{"formula": "cadmium zinc selenide (CdZn4Se5)", "sg": "R3m, No. 160", "xc": "DFT (r2SCAN)", "r2SCAN E_g w/o SOC [eV]": 1.40, "expt.": "Cd0.2Zn0.8Se (alloy, zincblende, F-43m): band gap 2.37 eV (film, 300 K, spectroscopic ellipsometry)"}
{"formula": "chromium fluoride (CrF4)", "sg": "P21/c, No. 14", "xc": "r²SCAN+U+rVV10", "saturation magnetization [T]": 0.40}
{"formula": "C10H11ClO4S", "sg": "P21", "xc": "r²SCAN+rVV10", "m*_DOS (electrons) [m_e]": 6.9, "effective conduction band density of states (300 K) [per cm³]": 4.5e+20, "energy separation between the two lowest conduction bands [eV]": 0.00, "effective mass (holes) [m_e]": 5.2, "hole DOS mass m_dh [m_e]": 8.6, "hole effective density of states (Nv) at 300 K [per cm³]": 6.3e+20}
{"formula": "RbHIF7", "sg": "P-1, No. 2", "xc": "DFT (r2SCAN)", "average QTAIM atomic volume of Rb [Å^3]": 25.8, "average QTAIM atomic volume of H [Å^3]": 0.9, "average QTAIM atomic volume of I [Å^3]": 12.2, "average QTAIM atomic volume of F [Å^3]": 15.8}